Calculated properties

vdW-DF2 run on NaCl-type YbP finished: spin moment per Yb atom = 0.00 Bohr magnetons; vs measured: ordered moment 0.79 μB (for Yb)
revPBE+D3 run on YbAs (space group Fm-3m) finished: spin moment per Yb atom = 0.00 Bohr magnetons; vs measured: ordered moment 0.82 μB (for Yb)
revPBE run on Yb2Ti2O7 (space group Fd-3m) finished: spin moment per Yb atom = 0.76 Bohr magnetons; vs measured: ordered moment 0.95 μB (for Yb, at 0.06 K, by neutron diffraction, on a powder)
HSE06+D3 run on xenotime YbPO₄ finished: spin moment per Yb atom = 0.99 Bohr magnetons
optB88-vdW run on rhombohedral YbFe₂O₄ (space group R3̄m, #166) finished: spin moment per Yb atom = 0.49 Bohr magnetons, spin moment per Fe atom = 3.30 Bohr magnetons, spin moment per O atom = 0.17 Bohr magnetons
PBE+D3 run on K6Yb3P5S20 (space group C2/c) finished: spin moment per Yb atom = 0.60 Bohr magnetons
r²SCAN0 run on Sr2YbNbO6 (space group P21/c) finished: spin moment per Yb atom = 0.99 Bohr magnetons
r²SCAN+D3 run on double perovskite Ba₂YbTaO₆ finished: spin moment per Yb atom = 0.94 Bohr magnetons
HSE06+D3 run on triclinic NaYbP₂S₆ (space group P1̄, #2) finished: spin moment per Yb atom = 0.98 Bohr magnetons
vdW-DF3-opt2 run on monoclinic KYbW₂O₈ finished: spin moment per Yb atom = 0.83 Bohr magnetons
B3LYP run on Yb2CdS4 (space group Fd-3m) finished: spin moment per Yb atom = 0.95 Bohr magnetons
vdW-DF-cx run on monoclinic KYbSiS₄ (space group P2₁, #4) finished: spin moment per Yb atom = 0.54 Bohr magnetons